Computed values

crystal; space group; system; observed; method; remark; result
In(10-10) surface; P63/mmc; film 5.7 angstroms in thickness; In (I4/mmm): work function = 4.06 eV (photoemission); optB88-vdW; -; E_vac − EF 4.24 eV
L12 ScPt3(1 1 1) surface; Pm-3m; film 4.6 angstroms in thickness; -; PBE; -; surface energy γ 1.66 J/m^2
Cr3B4; Immm; -; formation enthalpy = -281.2 kJ/mol, or -0.4163 eV/atom (orthorhombic, 298 K); PBE; -; formation energy from the elements -0.46 eV atom⁻¹
Zn4PbGe3O8; -; freestanding sheet; -; AM05; doubtful: the cell and its end members may not have kept one structure; E_mix (reference: ZnPbO2 and ZnGeO2 sheets of the same type) -19.41 meV per atom
YSc2Al3N6; P2/m; -; -; r²SCAN; -; "mean nearest-neighbour (NN) distance of scandium for a coordination number of 6 2.207 Å; mean nearest-neighbour (NN) distance of aluminum for a coordination number of 6 2.232 Å"
CdHg4S5; I-4m2; -; -; PBE; -; "unit cell dimension a 4.239 Å; c-axis length 29.87 Å; ρ_calc 6.651 g cm⁻³; average nearest-neighbor distance 2.590 Å; shortest interatomic distance 2.574 Å"
Bi2Te2S; R3m; freestanding sheet, 3-layer stack; bulk Bi2Te2S (R-3m): band gap = 0.22 eV (polycrystal, from the Seebeck coefficient against temperature); PBE+D3(BJ); doubtful: the gap is so narrow that the bands may be crossed or inverted; theoretical band gap 0.05 eV
LiInO2(1 1 0) surface; I41/amd; film 7.7 angstroms in thickness; -; r²SCAN; -; electron affinity (EA) 3.57 eV
PdNiSi2; Pmn21; Zn incorporated on the Si sublattice (site 2 of 2), 1-in-16 replacement; -; PBE; -; DOS near EF (about ±0.4 eV) 0.284 states/eV per atom
alpha-cristobalite SiO2(0 0 1) surface; -; film 8.8 angstroms in thickness; SiO2 (phase not stated): mean surface energy = 0.287 J/m²; vdW-DF-cx; doubtful: it includes the strain energy of another functional's geometry; surface energy γ 2.07 J/m^2
LuN(0 0 1) surface; Fm-3m; film 11.9 angstroms in thickness; -; WC; doubtful: it includes the strain energy of another functional's geometry; surface energy γ 1.31 J/m^2
BaCaSn2O6; Fm-3m; -; -; r²SCAN; -; θD^el 555.2 K
hexagonal Rb3Sb; -; Se incorporated on the Sb sublattice, 1-in-6 replacement; -; HSE06; doubtful; net spin magnetisation per cell 1 μB
o-SiP; -; freestanding sheet, 1-layer-thick film; -; PBE+D3(BJ); -; formation energy from the elements -0.08 eV atom⁻¹
TaSnSi8C10; Pm; -; -; rev-vdW-DF2; doubtful: it includes the strain energy of another functional's geometry; formation energy from the elements -0.01 eV atom⁻¹
GaAl3N2P2; Pm; Sb incorporated on the P sublattice (next to 2 Al and 2 Ga), 1-in-8 replacement; -; PBE; -; "unit cell dimension a 5.750 Å; b-axis length 3.522 Å; c-axis length 6.151 Å; average distance from the impurity site to the 4 nearest atoms 2.545 Å; volumetric strain based on volume per atom 2.401 %"
TiSnS4; P3m1; Bi substituting for Sn, 1 in 4; -; PBE+D3(BJ); -; ΔE_sub 1.56 eV
RbKCl2(1 1 0) surface; P4/mmm; film 13.1 angstroms in thickness; -; r²SCAN+SOC; doubtful: it includes the strain energy of another functional's geometry; surface energy γ 0.13 J/m^2
Fe2MoNi2; C2/m; -; -; LAK; doubtful; magnetic moment per atom 1.26 μ_B/atom
Zr2SiGe(1 0 0) surface; Pmn21; film 7.6 angstroms in thickness; -; PBEsol; -; surface energy γ 1.89 J/m^2
wurtzite MgTe; -; neutral H interstitial, 36 atoms per supercell; -; r²SCAN; doubtful: the moment doesn't fit the electron count, so bands are partly filled on this k-mesh; "net spin magnetisation per cell 0.644 μB; largest on-site spin moment 0.065 μB"
Cu2ClBr(0 1 0) surface; Pmc21; film 19.9 angstroms in thickness; -; PBE; doubtful: it includes the strain energy of another functional's geometry; surface energy γ -0.16 J/m^2
WMoS2Se2; P3m1; neutral Mo vacancy (next to 3 S and 3 Se), 36 atoms per supercell; -; PBE+D3(BJ); -; "mean radial shift ⟨Δr⟩ of the defect's first neighbours (negative if inward) -0.017 Å; greatest distance moved by any host atom 0.128 Å"
GeBi2Te4; R3m; -; GeBi2Te4 (R-3m): volume = 29.61 Å³/atom (diffraction); rev-vdW-DF2; -; V/N 32.6 Å3/atom